rhombohedral MoSn3S8 (R-3m, rhombohedral), -2.4% biaxial strain parallel to (11-20) | r²SCAN+rVV10 | maximum local spin moment: 1.570 μ_B
rhombohedral Sc6GaN7 (R-3m, rhombohedral) | DFT (PBE) | formation energy: -1.6 eV per atom
beta-NaFeO2-type lithium indium diselenide, -3% biaxial strain parallel to (010) | DFT (PBEsol) | ε_s: 9; vs experiment: unstrained LiInSe2 (orthorhombic, Pna21): static permittivity = 8.5
orthorhombic nickel gallate (NiGa2O4) (Imma, orthorhombic) | DFT (r2SCAN) | magnetic moment per atom: 0.0 μB/atom
orthorhombic HfZrN2 (Pmmn, orthorhombic) | PET-MAD-S 1.6 (machine-learned potential) | relative energy E_rel (reference: P-6m2 ordering): 0.405 meV per atom
monoclinic LiCuO2 (C2/m, monoclinic) | DFT (PBEsol) (remark: doubtful) | computed VBM–CBM gap: 0.3 eV
cubic GeSiO4 (F-43m, cubic) | DFT (PBE) | lowest zone-centre optic mode frequency (negative when imaginary): -130.6 cm^-1
monoclinic Pt2IrNiSi4 (Pm, monoclinic), ε_[001] = +3%, uniaxial | DFT (PBE) | maximum first-shell Ni–neighbour separation r_max: 2.967 Å | average Poisson strain: -0.955 %
AlGaN2 (P4/mmm) | PBE+D3 | computed VBM–CBM gap: 1.0 eV
CdZnSe2 (R3m) | HSE06@PBE | computed lowest direct band-gap energy E_dir: 1.597 eV; vs experiment: CdZnSe2 (alloy, F-43m): band gap = 2.1 eV (experimental value quoted from Adachi's 2009 compilation)
rutile tin dioxide | DFT (LDA) (remark: doubtful) | stiffness matrix element C12: 180.1 GPa; vs experiment: C12 = 177.2 GPa (single crystal)
anti-Ruddlesden-Popper Ba4Sb2O | PBE+D3(BJ) | computed lowest direct band-gap energy E_dir: 0.889 eV